DFT results

## α-SnSe [Pnma]
rev-vdW-DF2 results
calculated band gap: 0.52 eV
experiment: band gap = 0.9 eV (orthorhombic GeS type)